Calculated properties

Formula & Symmetry & Case & lab value & Theory & Remark & Result \\
\hline
Pd2InSn & Pmmm & - & - & r²SCAN-L & - & DOS within ~0.4 eV of E_F 0.405 states/eV per atom \\
V6MnCo & Cmmm & P4/mmm order & - & hybrid DFT (HSE06) & - & DOS within ~0.4 eV of E_F 0.645 states/eV per atom \\
Sn3As4 & P-43m & - & - & MS2 & - & mean atomic volume 27.3 Å^3/atom \\
CuAgSiSSe2 & P21 & - & - & SOGGA11-X & - & onset of the high-absorption region (α ≥ 10/μm) 4.600 eV; spectral reflectance at 589 nm 17.44 %; index of refraction at 589 nm 2.434; k at 589 nm 0.000; index of refraction at 193 nm 2.964; k at 193 nm 1.434 \\
IrRuNi4Al6 & I4mm & - & - & optB88-vdW & - & mean atomic volume 12.7 Å^3/atom \\
MoCr2Ge & Ama2 & - & - & LAK & doubtful: it includes the strain energy of another functional's geometry & heat of formation 0.26 eV/atom \\
LaFeO3 & P4mm & - & LaFeO3 (Pnma): volume = 12.11 Å³/atom (diffraction) & r²SCAN+rVV10 & - & mean atomic volume 11.9 Å^3/atom \\
Ta5Ga3 & I4/mcm & - & formation enthalpy = -226.4 kJ/mol (powder, direct synthesis calorimetry at 1373 K) & DFT (r2SCAN) & - & heat of formation -0.32 eV/atom \\
AuSnSb & P4/nmm & - & - & PET-MAD-S 1.6 (machine-learned potential) & - & ΔE relative to the F-43m configuration 11.55 meV atom⁻¹ \\
WPt5 & P4/mmm & - & - & MS1 & - & heat of formation -0.17 eV/atom \\
Ru7Co & R-3m & - & - & SevenNet-0 (machine-learned potential) & - & heat of formation 0.08 eV/atom \\
CoPd7Si2 & I4/mmm & - & - & DFT (PBEsol) & doubtful & DOS within ~0.2 eV of E_F 0.650 states/eV per atom; spin polarization ratio near the Fermi energy -57.27 % \\